Crystal & Symmetry & Case & measured & Functional & Remark & Result \\
\hline
NpSi$_3$ & P4/mmm & neutral Si vacancy defect (site 2 of 2), simulation box of 32 atoms & - & PBEsol & doubtful & total magnetic moment per cell 1.682 μ_B \\
BaCaGa & P4/nmm & (101) surface, film 17.2 angstroms in thickness & - & rVV10 & - & mean density of states in a window of roughly ±0.2 eV centred on E$_F$ 1.541 states/eV per atom \\
La$_4$AuAg$_2$Ga & R$\bar{3}$m & (11$\bar{2}$0) surface, film 7.9 angstroms in thickness & - & sX-LDA & doubtful: it includes the strain energy of another functional's geometry & surface energy σ 0.90 J/m² \\
WAu$_4$ & I4/m & - & - & rSCAN & - & computed band gap 0.00 eV \\
Ga4PAs2Sb & P-4m2 & N substituting for As, 1 in 8 & - & r2SCAN & - & computed HOMO-LUMO energy gap ΔE$_{HL}$ 0.076 eV \\
Nb3In & Pm-3n & Hf substituting for In, 1 in 8 & - & PET-MAD-S 1.6 (machine-learned potential) & - & ΔE$_{sub}$ 0.43 eV \\
Sc$_4$Zn & I4/mmm & - & - & PBEsol & - & B$_0$ 61 GPa \\
Sr$_2$Ag$_3$GaAl$_4$ & P$\bar{4}$m2 & neutral Ar interstitial defect, simulation box of 30 atoms & - & r2SCAN & - & greatest distance moved by any host atom 1.363 Å \\
FeTeO$_3$F & P2$_1$/c & (001) surface, film 12.3 angstroms in thickness & - & HSE06 & not the ground state & largest on-site spin moment 4.086 μ_B \\
hexagonal LiO & - & substitutional As on the O site, As doping level: 2.78% & undoped LiO (P63/mmc): optical gap = 3.0 eV (powder, 295 K, UV/Vis diffuse reflectance) & LDA & - & computed widest band gap in the vicinity of the Fermi level 0.962 eV; computed HOMO-LUMO energy gap ΔE$_{HL}$ 0.000 eV \\
ScO & R$\bar{3}$m & substitutional Ta on the Sc site (6-fold site), Ta doping level: 3.85% & - & HSE06 & - & computed HOMO-LUMO energy gap ΔE$_{HL}$ 0.100 eV \\
VCr$_2$AlB$_4$ & Pmmm & substitutional Zr on the vanadium site, sublattice concentration 1/4 & - & HISS & - & mean density of states in a window of roughly ±0.4 eV centred on E$_F$ 0.189 states/eV per atom \\
Gd$_3$InO$_6$ & R$\bar{3}$ & substitutional Pb on the In site (site 2 of 2), sublattice concentration 1/4 & - & r2SCAN & - & total magnetic moment per cell 85 μ_B; largest on-site spin moment 6.913 μ_B \\
SrSn$_2$ & P$\bar{3}$m1 & substitutional Zn on the Sn site, sublattice concentration 1/18 & - & r2SCAN & - & computed HOMO-LUMO energy gap ΔE$_{HL}$ 0.000 eV \\
NbWTe4 & P-3m1, No. 164 & neutral Te monovacancy (VTe) (site 4 of 4), 48-atom cell, chemical potentials of the pure elements & - & HSE06 & doubtful: it includes the strain energy of another functional's geometry & E$_{form}$ 1.55 eV \\
LaPdAuIn & R3m & (11-20) surface, 4.7 Å film & - & HSE06 & doubtful: it includes the strain energy of another functional's geometry & surface energy σ 0.87 J/m² \\
CoAu$_2$CuSn$_4$ & P3m1 & neutral Au vacancy defect (next to 1 Au, 1 Cu and 6 Sn), 32-atom cell, μ$_i$ = μ$_i$(pure element) & - & LDA & doubtful: it includes the strain energy of another functional's geometry & E$_{form}$ 1.06 eV \\
MgCdS2 & P-4m2 & (100) surface, 6.1 Å film & - & r2SCAN+D4 & - & surface energy σ 0.68 J/m² \\
Th$_3$N$_4$ & R$\bar{3}$m & neutral native N interstitial, 28-site supercell, μ_N at the N-rich limit & - & PBEsol & - & E$_{form}$ 1.69 eV \\
CrSnO$_4$ & I$\bar{4}$m2 & (100) surface, film 7.6 angstroms in thickness & - & PBEsol & - & work function 5.26 eV \\
CaZr$_4$Zn$_5$ & P4/mmm & (101) surface, film 9.9 angstroms in thickness & - & r2SCAN+rVV10 & - & mean density of states in a window of roughly ±0.2 eV centred on E$_F$ 0.839 states/eV per atom \\
AuAg$_2$Sn & I$\bar{4}$m2 & (100) surface, film 6.5 angstroms in thickness & - & r2SCAN+rVV10 & - & surface energy σ 1.03 J/m² \\
PdNi$_5$ & P$\bar{6}$2m & (10$\bar{1}$0) surface, film 3.8 angstroms in thickness & - & HSE12s & doubtful: it includes the strain energy of another functional's geometry & surface energy σ 1.33 J/m² \\
InAl3As2Sb2 & Cm & Ga substituting for In, 1 in 4 & - & PBEsol & - & ΔE$_{sub}$ -0.19 eV \\